Compound & Space group & Case & Functional & Remark & Result & experiment \\
\hline
As3 N5 & C2/c & under 15 GPa & DFT (r2SCAN) & - & average volume per atom 11.8 Å^3/atom & - \\
Hg1 Mg3 S5 Zn1 & R3m & - & hybrid DFT (HSE06) & - & lattice parameter a 4.005 Å; c lattice constant 49.08 Å; ρ_calc 3.648 g/cm³; mean distance to the closest neighbouring atom 2.431 Å; d_min(Mg–first shell) 2.440 Å; longest Mg bond length in the first coordination shell 2.453 Å & - \\
Co1 H6 Li1 Na2 & P-3m1 & - & PBEsol+SOC & - & electron band mass 0.70 m_0 & - \\
HgTe & P6422 & - & PBEsol+D3(BJ) & - & average volume per atom 29.4 Å^3/atom & HgTe (F-43m): volume 33.50 Å³/atom (diffraction) \\
La1 Ru1 Si2 V1 & I-4m2 & - & AM05 & - & net spin moment 0.12 Bohr magnetons per atom & - \\
C4H12F4O2Se2Sn2 & P-1 & at 1.5 GPa & DD-r2SCANH & - & theoretical band-gap energy 6.11 eV & - \\
dizirconium carbide & P-3m1 & - & DFT (PBEsol) & - & average volume per atom 16.9 Å^3/atom & - \\
Ba2HFBr2 & P-4m2 & - & DFT (PBEsol) & - & harmonic mean of the directional hole effective masses 1.870 m_0; arithmetic mean of the Voigt and Reuss shear moduli 18.66 GPa; VRH Young's modulus 48.28 GPa; stiffness matrix element C11 67.21 GPa; stiffness matrix element C12 24.39 GPa & - \\
Cd2 S1 Se1 & Pmmn & - & DFT-LDA & doubtful & average DOS within approximately ±0.2 eV of the Fermi level 0.265 states/eV per atom & - \\
Hf1 Mo1 Ta4 & Amm2 & - & MACE-MPA-0 (machine-learned potential) & without LO-TO splitting & highest optical phonon frequency at Γ 162 cm⁻¹ & - \\
Br6 Ca1 K1 Na1 Sr1 & R3 & - & DFT (r2SCAN) & - & theoretical band-gap energy 5.24 eV & - \\
CaSnF6 & Fm-3m & - & DFT (r2SCAN) & - & formation enthalpy -3.32 eV/atom & - \\
HfNi3Si4 & Pm & - & vdW-DF-cx & - & theoretical band-gap energy 0.00 eV & - \\
Au2 Ca1 Mg2 & I4/mmm & - & DFT (r2SCAN) & - & average DOS within approximately ±0.2 eV of the Fermi level 0.420 states/eV per atom & - \\
Cd3HgTe4 & Pc & - & DFT-LDA & doubtful: it includes the strain energy of another functional's geometry & formation enthalpy -0.16 eV/atom & - \\
Ba1 Li2 S1 Se2 Sn1 Te1 & Cm & - & TASK & - & theoretical E_g^dir 2.357 eV & - \\
ZrTaNb & P3m1 & - & MACE-MPA-0 (machine-learned potential) & - & stiffness matrix element C44 27.34 GPa; VRH Poisson's ratio 0.419; v_L (polycrystal) 3.846 km/s; polycrystalline transverse sound velocity 1.438 km/s; Debye temperature from elastic constants 179.8 K & - \\
O3 Sn1 Zr1 & P4mm & [110] axis strained by +1%, remaining dimensions unchanged & DFT (PBEsol) & - & electron band mass 0.34 m_0 & - \\
C2H6Mg & P21/c & - & MS2 & - & electron band mass 0.45 m_0 & - \\
C4OS5 & Pc & at 8 GPa & HSE06+D3 & - & theoretical E_g^dir 2.018 eV; harmonic mean of the directional hole effective masses 1.120 m_0 & - \\
RbGeCl3 & Amm2 & - & DFT (PBEsol) & - & average volume per atom 27.7 Å^3/atom & RbGeCl3 (P21/m): volume 30.86 Å³/atom (diffraction) \\
As1 P1 Ta1 & P2/c & [010] axis strained by +1.6%, remaining dimensions unchanged & r2SCAN-L & - & strain energy E_s 3.314 meV per atom; axial stress under uniaxial loading (tensile positive) 4.007 GPa & - \\
Pb4 S4 Se1 Zn1 & R3m & - & WC & - & theoretical E_g^dir 0.926 eV & - \\
Ca1 Hf3 O9 Sr2 & Pm & - & r2SCANh & - & theoretical E_g^dir 5.746 eV & - \\
scandium antimonide & Pm-3m & - & PET-MAD-S 1.6 (machine-learned potential) & - & formation enthalpy -0.69 eV/atom & ScSb (Fm-3m): formation enthalpy -224 kJ/mol (298 K, direct synthesis calorimetry) \\
Ir1 Si1 Ti1 & Pnma & under 15 GPa & PBEsol+DMFT & - & largest long-lived d-shell local moment in the paramagnetic state 0.166 μB; instantaneous d-shell moment (maximum over sites) 1.604 μB; quasiparticle mass renormalization 1.130 & - \\
Ge1 Si3 & P3m1 & - & DFT (r2SCAN) & - & ρ_calc 3.149 g/cm³; mean distance to the closest neighbouring atom 2.368 Å; lattice parameter a 3.866 Å; c lattice constant 19.18 Å; ⟨d⟩ from the Ge site to its 4 NNs 2.390 Å & - \\
C2 Hf1 V2 & R-3m & - & MVS & - & theoretical band-gap energy 0.00 eV & - \\
Ir2 Mo1 Ti1 Y1 & I-4m2 & - & TM & - & average DOS within approximately ±0.2 eV of the Fermi level 0.686 states/eV per atom & - \\
Mo1 Pt1 S6 V1 & Cm & under 2 GPa & r2SCAN+rVV10 & - & average DOS within approximately ±0.2 eV of the Fermi level 0.327 states/eV per atom & - \\
ScLiO2 & P63/mmc & - & CAM-B3LYP & - & theoretical band-gap energy 8.46 eV & - \\
Fe1 Pd2 & Pnma & - & r2SCAN-L & - & net spin moment 1.27 Bohr magnetons per atom & - \\